Simulation summary

According to HSE03, PtRu₂Ta [C2/m] has a volume of 15 Å³ per atom.
At the r2SCAN meta-GGA level, PbSiS₂Se₂ [C2] shows a lowest optical phonon at the zone centre (negative if imaginary) of 46.45 cm⁻¹, a mean lattice thermal conductivity at 300 K of 2.047 W/(m K) and a mean lattice thermal conductivity at 300 K with a single isotope of each element of 2.073 W/(m K).
At the rev-vdW-DF2 level, Sc₃S₂ [R-3m] shows a volume of 19 Å³ per atom.
According to DFT (PBEsol), LuAu2In [Fm-3m] has a formation energy of -0.7 eV per atom.
According to DFT (PBEsol), HfCu2Al [P63/mmc] has an elastic constant C33 of 271.0 GPa, an elastic constant C44 of 77.94 GPa, a Poisson's ratio (Hill average) of 0.268, a longitudinal speed of sound in a polycrystal of 5.211 km/s, a transverse speed of sound in a polycrystal of 2.933 km/s and an elastic Debye temperature of 395.9 K.
At the HSE06 hybrid DFT level, Zn₃VNb₂Ti₆ [Cmmm] ((001) biaxial strain, ε = +1.2%) shows a volume of 16 Å³ per atom.
At the optPBE-vdW level, InSc₂YN₄ [Pmm2] shows an electron effective mass of 0.28 electron masses.
At the PET-OMat-S (machine-learned potential) level, B₅N₂P₂Sb [R3m] (remark: without LO-TO splitting) shows a highest zone-center phonon of 1010 cm⁻¹.
According to DFT (PBEsol), Zn₃Pt₂La [P6/mmm] (remark: without LO-TO splitting) has a highest zone-center phonon of 230 cm⁻¹.
At the PBEsol+D3(BJ) level, Mg₄PbSe₅ [Imm2] shows a theoretical band gap of 1.5 eV.
At the rVV10 level, Hf2S3 [R-3m] shows a lowest optical phonon at the zone centre (negative if imaginary) of 70.08 cm⁻¹.
At the HSE06 hybrid DFT level, Cd₂SeTe [R3m] shows a theoretical band gap of 1.0 eV.
At the DFT (PBEsol) level, Y3HfCu2 [P4/mmm] shows an elastic constant C33 of 118.9 GPa, an elastic constant C44 of 48.66 GPa, a Drude plasma energy (mean over directions) of 3.709 eV, a Drude plasma energy (in the basal plane) of 4.093 eV, a Drude plasma energy (along c) of 2.786 eV and a resistivity times mean free path, ρλ (mean over directions) of 13.96 10⁻¹⁶ Ω m².
According to r2SCAN meta-GGA, Cu₄ZrLi [F-43m] has a lattice constant a of 6.916 Å, a density of 7.076 g/cm³ and a mean distance to the nearest neighbour of 2.574 Å.
At the HSE06 hybrid DFT level, CaNaRb₂F₆ [Fm-3m] (P = 9 GPa) shows a volume of 15 Å³ per atom.
In the lab, Fe3N (P6322) shows a volume of 10.58 Å³/atom (diffraction). At the optB86b-vdW level, epsilon-triiron nitride shows a volume of 10 Å³ per atom.